HSE06 hybrid DFT predicts that monoclinic ordered Hf$_{0.5}$Zr$_{0.5}$GeO$_{4}$ (space group Cm) has an average volume per atom of 12.2 Å³/atom.
HSE06 hybrid DFT gives tetragonal Al$_{2}$Ru$_{3}$Ta (space group P4/mmm) an average volume per atom of 14.0 Å³/atom.
WC gives rhombohedral Li$_{2}$PRb (space group R$\bar{3}$m) an average volume per atom of 23.5 Å³/atom.
MACE-MPA-0 (machine-learned potential) predicts that tetragonal Cu$_{2}$NiO$_{2}$Se$_{2}$Sr$_{2}$ (space group I4/mmm) (remark: doubtful: it relaxed to a cell whose proportions differ from the given one's by over 8%) has an average volume per atom of 16.9 Å³/atom.
PET-OMAD-S (machine-learned potential) gives platinum an average volume per atom of 15.0 Å³/atom. As measured, Pt (Fm-3m) has a volume of 15.08 Å³/atom (diffraction).
HSE06+D3(BJ) gives monoclinic thionyl dichloride (space group P2$_{1}$/m) an average volume per atom of 24.8 Å³/atom.
PET-OMAD-S (machine-learned potential) gives rhombohedral ordered Mg$_{0.4}$Zn$_{0.6}$S$_{0.8}$Se$_{0.2}$ (space group R3m) an average volume per atom of 21.1 Å³/atom.
DFT-LDA predicts that monoclinic Ag$_{3}$Au$_{2}$ (space group C2/m) has an average volume per atom of 16.2 Å³/atom.
SevenNet-0 (machine-learned potential) gives hexagonal ordered W$_{0.6}$Mo$_{0.4}$C (space group P$\bar{6}$m2) an average volume per atom of 10.5 Å³/atom.
GAM predicts that cubic CuPtWZn (space group F$\bar{4}$3m) has an average volume per atom of 14.6 Å³/atom.
PET-OMAD-S (machine-learned potential) predicts that tetragonal ordered Hf$_{1.5}$Ti$_{0.5}$Rh (space group P4mm) ((001) plane strained biaxially by -2.25%) has an average volume per atom of 17.1 Å³/atom.
r2SCAN meta-GGA gives rhombohedral Ag$_{2}$AlSr (space group R$\bar{3}$m) an average volume per atom of 24.7 Å³/atom.